| compound | symmetry | system | experimental value | theory | result |
|---|---|---|---|---|---|
| rhombohedral KNa2InCl6 | R-3 | - | - | DFT-HSE06 | theoretical minimum direct band gap 5.268 eV |
| hexagonal NaO | P6_3/mmc | at 1.5 GPa | - | LC-ωPBE | theoretical minimum direct band gap 9.846 eV |
| CaSnSe3 | Pnma | - | - | DFT-HSE06 | theoretical minimum direct band gap 0.854 eV |
| MgHgZn2S4 | I-42m | - | - | DD-r2SCANH | theoretical minimum direct band gap 3.177 eV |
| Ga3AlSb4 | Amm2 | -1.2% uniaxial strain along [001] | - | DFT-HSE06 | theoretical minimum direct band gap 0.848 eV; strain-induced change in total energy 0.831 meV/atom; uniaxial stress (+ tensile, − compressive) -0.757 GPa |
| beta-Mg2Si | - | +1% biaxial strain in the (111) plane | unstrained Mg2Si (Fm-3m): smallest direct gap = 2.17 eV | r2SCAN0 | theoretical minimum direct band gap 3.428 eV; strain-induced change in total energy 1.725 meV/atom; mean biaxial stress (tension positive) 1.409 GPa |
| monoclinic PbCd2Te3 | Cc | - | - | DFT-PBEsol | theoretical minimum direct band gap 1.551 eV |
| K2NiF4-type Ca2SiO4 | I4/mmm | +2.4% uniaxial strain along [110] | - | DFT-HSE06 | theoretical minimum direct band gap 6.943 eV |
| BeSe | P4/nmm | +1% uniaxial strain along [100], other dimensions held | unstrained BeSe (zincblende, F-43m): smallest direct gap = 5.5 eV (direct gap at zone centre) | rVV10 | theoretical minimum direct band gap 2.584 eV |
| monoclinic Li2Ga2Se3Te | C2 | - | - | optB88-vdW | theoretical minimum direct band gap 1.915 eV |
| B3As2Sb | Imm2 | +2.4% biaxial strain in the (010) plane, other dimensions held | - | DFT-PBEsol | theoretical minimum direct band gap 1.259 eV |
| tetragonal Cs2Na2Mg4SbAs3 | I4mm | -1.2% biaxial strain in the (001) plane | - | B1WC | theoretical minimum direct band gap 1.631 eV |
| tetragonal Al2CS | P-4m2 | - | - | LC-ωPBE | theoretical minimum direct band gap 7.131 eV |
| MgAl2O4 spinel | - | -4.5% uniaxial strain along [111] | - | DFT-HSE06 | theoretical minimum direct band gap 7.132 eV |
| tetragonal Cu3AgCl4 | I-42m | -1.6% biaxial strain in the (001) plane | - | HSEsol | theoretical minimum direct band gap 2.089 eV; strain-induced change in total energy 0.864 meV/atom; mean biaxial stress (tension positive) -0.419 GPa |
| Sn2TeSe4S2 | C2 | - | - | DD-r2SCANH | theoretical minimum direct band gap 1.785 eV |
| rhombohedral AgNa2YCl6 | R3 | on the lattice of KNa2YCl6 | - | DFT-HSE06 | theoretical minimum direct band gap 5.275 eV |
| monoclinic Li2PtO3 | C2/m | at 10 GPa | Li2PtO3 (C2/m) at ambient pressure: band gap = 2.3 eV (UV-visible reflectance) | DFT-PBEsol | theoretical minimum direct band gap 2.108 eV |
| cubic LiScAuIn | F-43m | - | - | DFT (LDA) | theoretical minimum direct band gap 1.071 eV |
| trigonal YAgS2 | P-3m1 | on the lattice of YAgSe2 | - | WC | theoretical minimum direct band gap 1.980 eV |
| monoclinic B2Cl3I3 | Pm | at 4.5 GPa | - | HSE06+D3 | theoretical minimum direct band gap 3.573 eV |
| palmierite-type Ba3Nb2O8 | R-3m | -2.4% biaxial strain in the (0001) plane, other dimensions held | - | HISS | theoretical minimum direct band gap 7.158 eV |
| Sr2PbO4-type Cd2SnO4 | - | +0.75% uniaxial strain along [001] | - | evGW@r2SCAN | theoretical minimum direct band gap 2.007 eV |
| MgSe2 | R-3m | +3.6% biaxial strain in the (0001) plane, other dimensions held | - | DFT-HSE06 | theoretical minimum direct band gap 1.085 eV; strain-induced change in total energy 19.60 meV/atom; mean biaxial stress (tension positive) 3.255 GPa |
| orthorhombic RuS2 | Pnnm | - | RuS2 (Pa-3): smallest direct gap = 1.85 eV | HSE03 | theoretical minimum direct band gap 2.575 eV |
| tetragonal Mg2ZnN2 | I4/mmm | at 16 GPa | - | LC-ωPBE | theoretical minimum direct band gap 6.109 eV |
| trigonal RbAgHfF6 | P312 | on the lattice of KAgHfF6 | - | EV93 | theoretical minimum direct band gap 3.741 eV |
| monoclinic ZnN6 | C2 | +3% uniaxial strain along [100], other dimensions held | - | DD-RSH-CAM | theoretical minimum direct band gap 7.097 eV |
| rhombohedral Si3H12GaN | R3m | - | - | DD-r2SCANH | theoretical minimum direct band gap 7.538 eV |
| orthorhombic CsRbAgSb | Ama2 | +1.5% biaxial strain in the (001) plane | - | DFT-PBEsol | theoretical minimum direct band gap 1.198 eV |
| monoclinic Zr4Fe2Pd2Bi3Sb | C2 | on the lattice of Zr4Fe2Ni2Bi3Sb | - | M05-2X | theoretical minimum direct band gap 3.407 eV |
| cubic NaScRuH6 | F-43m | - | - | DFT-PBEsol | theoretical minimum direct band gap 2.511 eV |